Computed values

cubic InHfRu2 (Fm-3m) was studied in DFT (r2SCAN), where its volume equals 17 Å³/atom.

Within DFT (r2SCAN), monoclinic Al17Mo4 (C2/c) is found to have a volume of 15 Å³/atom.

Within DFT (r2SCAN), YPdPtSi2 (P4/nmm) is found to have a volume of 17 Å³/atom.

Within DFT (r2SCAN), Ca2Ni3GaSi4 (P-4m2) is found to have a volume of 16 Å³/atom.

Within DFT (r2SCAN), hexagonal Ni4HoB (P6/mmm) is found to have a volume of 12 Å³/atom. Measurements on it find a volume of 12.37 Å³/atom (300 K, diffraction).

Within r²SCAN+rVV10, monoclinic IrI3 (C2/m) is found to have a volume of 33 Å³/atom.

Within DFT (r2SCAN), orthorhombic Pt6NbTi5 (Cmmm) is found to have a volume of 15 Å³/atom.

Zr3Mn8Si (Cm) was studied in DFT (r2SCAN), where its volume equals 16 Å³/atom.